Simulation summary

Calculations on α-GeSe with DFT-LDA yield a volume of 21.6 Å3/atom. Experimentally, it has a volume of 22.57 Å³/atom (diffraction).

Calculations on Bi₃AgNa₂S₆ (space group #12) (+1% (001) biaxial strain, out-of-plane dimension fixed) with r2SCAN meta-GGA yield a directionally averaged hole effective mass (harmonic mean) of 0.533 m_0.

Calculations on Sn₄CdS₅ (space group #139) (-0.75% biaxial strain parallel to (001)) with DFT (PBEsol) yield an E(ε) − E(0) of 1.356 meV per atom and a ⟨σ_∥⟩ (tension positive) of -1.159 GPa.

With HSE06@PBE, we obtain for AlGaO₃ (space group #161) a computed direct band gap of 5.763 eV. Experimentally, AlGaO3 (alloy, R-3c) has a band gap of 6.45 eV (film, XPS energy-loss onset).

Calculations on a 2D sheet of ordered Sn₀.₅Ge₀.₅Se₂ (biaxial strain ε_∥ = -2.4%) with PET-OMAD-S (machine-learned potential) (remark: without LO-TO splitting) yield a highest optical phonon frequency at Γ of 275 cm-1.

With r2SCAN meta-GGA, we obtain for InNi₂Ti (space group #225) (-0.75% biaxial strain parallel to (001)) an electronic DOS in a window of about ±0.2 eV centered on the Fermi energy of 0.821 states/eV per atom, an average Fermi velocity of 2.989 10⁵ m/s, an E(ε) − E(0) of 0.756 meV per atom and a ⟨σ_∥⟩ (tension positive) of -1.054 GPa.

Calculations on a 2D sheet of NbInN₂Br₂ with DFT (PBE) yield a computed band-gap energy of 1.33 eV.

Calculations on TiNbSnSrO₆ (space group #216) (pressure: 5 GPa) with DFT (PBE) yield a computed band-gap energy of 0.00 eV.

With r2SCAN meta-GGA, we obtain for a 2D sheet of MoReS₄ (+1.6% in-plane uniaxial strain perpendicular to the shortest lattice vector) a computed band-gap energy of 0.00 eV.

With r2SCAN+rVV10, we obtain for rhombohedral V₂O₃ (uniaxially strained by +2.4% along [0001], zero transverse strain) a maximum atom-resolved spin moment of 1.509 μB. Experimentally, unstrained V2O3 (R-3c) has an ordered moment of 1.2 μB (for V).

Calculations on CsCuO2 (space group Cmcm) with HSE06 hybrid DFT yield a computed band-gap energy of 2.95 eV.

Calculations on PtCrO2 (space group R-3m) with DFT (PBEsol) (remark: not the ground state) yield a ρ of 10.54 g/cm^3, an average nearest-neighbor distance ⟨d_NN⟩ of 1.968 Å, an a of 2.902 Å, a lattice constant c of 18.09 Å and an average Cr-site bond length (6 nearest neighbors) of 1.956 Å.

With SevenNet-l3i5+D3(BJ) (machine-learned potential), we obtain for LaYTa2O8 (space group P2) (+1.6% uniaxial strain along [001]) a volume of 13.2 Å3/atom.

With DFT-LDA, we obtain for ordered In₀.₅Al₀.₅As₀.₅Sb₀.₅ (space group #156) (uniaxially strained by -3% along [112̄0], zero transverse strain) a computed band-gap energy of 0.00 eV.

Calculations on Al4Te2SeS (space group Pm) with PBE+SOC yield a computed band-gap energy of 1.41 eV.

With DFT (PBE), we obtain for MgS₂ (space group #166) a bulk elastic modulus of 58 GPa.

With PBE+D3(BJ)-ATM+SOC, we obtain for Al₂GaP₃ (space group #156) a volume of 20.3 Å3/atom.

With PET-OMat-S (machine-learned potential), we obtain for AlY₂N₃ (space group #139) an enthalpy of formation of -1.35 eV per atom.

Calculations on TiGeSiO₆ (space group #3) with r2SCAN meta-GGA (remark: doubtful) yield an electron effective mass of 3.22 m_0.

With r2SCAN meta-GGA, we obtain for TlAgTeO₃ (space group #45) ([100], [010] shear strain component = +1.12%) an electron effective mass of 0.57 m_0.

With DFT (PBEsol), we obtain for Ba4As3 (space group I-43d) (-4.5% uniaxial strain along [001], other dimensions held) an average nearest-neighbor distance ⟨d_NN⟩ of 3.188 Å, a minimum first-shell distance around Ba of 3.170 Å and a maximum first-shell bond length around barium of 3.774 Å.

Calculations on Ru₂TaTi (space group #123) (pressure: 2 GPa) with MACE-MPA-0 (machine-learned potential) yield a lowest optical phonon frequency at Γ (imaginary shown as negative) of 103.0 cm-1.

Calculations on Sb₂VMoO₈ (space group #7) with PBE+U yield a net spin moment of 0.25 Bohr magnetons per atom.

Calculations on Fe₂BaS₄ (space group #87) (-0.5% [001] uniaxial strain) with MACE-MPA-0 (machine-learned potential) yield a volume of 20.6 Å3/atom.